First-principles data

Calculations on SmPd2Ga3 in P6/mmm with r²SCAN yield a shear modulus G of 59 GPa and a Young's modulus of 153 GPa.
With r²SCAN, we obtain for a (103)-oriented CaAg2Ge2 surface in I4/mmm a surface formation energy of 0.87 J/m2.
Calculations on Bi2OS2 in P4/nmm with r²SCAN yield a r2SCAN electronic dielectric constant of 13.47.
With r²SCAN+rVV10, we obtain for Ce3InC in Pm-3m a ρ of 7.22 g/cc, an energy relative to the most stable decomposition products of -87 meV atom⁻¹, an energy of cohesion of 5.13 eV atom⁻¹ and an electronic density of states at the Fermi level N(EF) of 0.81 per eV per atom.
Calculations on GaAl3N4 in Pmn2_1 with G₀W₀@r²SCAN (with r²SCAN's spin-orbit coupling added) yield a computed spin-orbit-corrected G0W0 minimum direct gap of 5.59 eV and a smallest vertical gap minus band gap by single-shot GW including spin-orbit effects of 0.00 eV.
With r²SCAN, we obtain for Ag2MgGeO4 in Pc (temperature: 300) a r2SCAN phonon thermal conductivity κph in the direction of best heat conduction at 300 K of 0.835 W/(m K), a κL (avg., isotopically pure, 300 K, r2SCAN-BTE) of 0.77 W/(m K), a four-phonon contribution to the total scattering rate of heat-carrying phonons at 300 K (BTE, r2SCAN) of 31.3 %, a κ-weighted median phonon MFP (r2SCAN, BTE, 300 K) of 1.3 nm, a lattice thermal conductivity κa at 300 K from r2SCAN BTE calculations of 0.83 W/(m K) and a κph(300 K) parallel to b from the Peierls–Boltzmann equation at the r²SCAN level of 0.67 W/(m K).
With Boltzmann equation in PBEsol, we obtain for Ni2GeO4 in Fd-3m (temperature: 300) an average phonon linewidth-to-frequency ratio at 300 K from the Boltzmann transport equation with PBEsol of 0.97 % and a κC/(κP + κC) at T = 300 K (PBEsol phonon BTE) of 2.35 %.
Calculations on ThRu3C in Pm-3m with r²SCAN yield a mean atomic volume of 14.9 Å3/atom.
With HSE, we obtain for RbCuHfTe3 in P21/m a total magnetic moment per atom of 0.00 μB/atom.
With HSE, we obtain for HgCd3Se4 in P-43m a computed Eg (direct) of 1.06 eV.
Calculations on BIBO (BiB3O6) with r²SCAN (remark: without LO-TO splitting) yield a highest Γ-point phonon frequency of 1476 1/cm. As measured, it has a highest zone-centre phonon of 1484 cm⁻¹ (single crystal, 300 K, polarized infrared reflectivity).
Calculations on CsPbI3 in Pnma with HSE06+D3 yield a computed Eg (direct) of 3.24 eV, a ρ of 5.61 g/cc and an energy relative to the most stable decomposition products of -19 meV atom⁻¹.
With r²SCAN, we obtain for a (11-20)-oriented 9R Li surface a surface formation energy of 0.50 J/m2.
Calculations on MgCd2O3 in P-3m1 (carriers: holes) with HSE yield a HSE06 hole effective mass along the lightest direction of 0.74 m_e, a largest principal hole effective mass (HSE06) of 1.54 m_e, an assured hole density-of-states effective mass (HSE06) of 3.61 m_e, a HSE06 hole complexity factor of 16.4, an assured HSE06 complexity factor for holes of 3.1 and a minimum vertical separation between the two highest valence bands near the VBM (HSE06) of 0.00 eV.
Calculations on chalcopyrite ZnSiAs2 (temperature: 300) with Boltzmann equation in PBEsol yield a PBEsol-BTE ⟨κ_lat⟩ at 300 K of 19.28 W/(m K), a lowest directional κL at 300 K from the PBEsol phonon Boltzmann transport equation of 17.52 W/(m K), a κL,max/κL,min at 300 K from the PBEsol phonon BTE of 1.15, an average phonon linewidth-to-frequency ratio at 300 K from the Boltzmann transport equation with PBEsol of 0.52 % and a κC/(κP + κC) at T = 300 K (PBEsol phonon BTE) of 0.82 %. Experimentally, it has a thermal conductivity of 14 W/(m K) (298 K).
With r²SCAN, we obtain for sigma-Ta2Al in P42/mnm a shear modulus G of 107 GPa and a Young's modulus of 269 GPa.
Calculations on Ba2Ag3Hg2 in Cmcm with r²SCAN yield an E_form of -0.35 eV atom⁻¹.
Calculations on BiGaS3 in P21/m with perturbation theory (r²SCAN) yield an AMSET input high-frequency relative permittivity of 6.9.
Calculations on KCuZrS3 in Cmcm with a photodiode's simulation (drift-diffusion, with HSE06's gap and AMSET on r²SCAN's bands) yield a photodiode f_3dB of 2.89 GHz, a bandwidth-efficiency product of 2.0637 GHz and a photodiode saturation current density of 1964.0 A/cm².
Calculations on a (0001)-oriented Ge5Te6 surface in R-3 with r²SCAN (remark: may be polar) yield a surface formation energy of 0.18 J/m2.
With r²SCAN+rVV10, we obtain for a (010)-oriented AgZnInTe3 surface in Cc a surface formation energy of 0.41 J/m2.
Calculations on BaGeTeO6 in P312 (temperature: 300) with Boltzmann equation in the hybrid HSE06 yield a HSE06 lattice thermal conductivity κ_lat at 300 K, averaged over x, y and z of 8.05 W/(m K), a lattice contribution to the thermal conductivity at 300 K, minimized over direction (Boltzmann equation, HSE06 hybrid functional) of 4.24 W/(m K), an anisotropy factor κ_lat(max)/κ_lat(min) at T = 300 K from the BTE with the HSE06 hybrid functional of 2.35, a mean relative phonon linewidth at 300 K (BTE, HSE06) of 1.11 % and a κC/(κP + κC) at 300 K (phonon BTE, HSE06) of 2.20 %.
Calculations on orthorhombic GdVO3 with r²SCAN yield a mean atomic volume of 11.5 Å3/atom.
Calculations on BaAg2MnV2O8 in P-3 with r²SCAN+U (remark: the magnetic order is undecided) yield a total magnetic moment per atom of 0.36 μB/atom.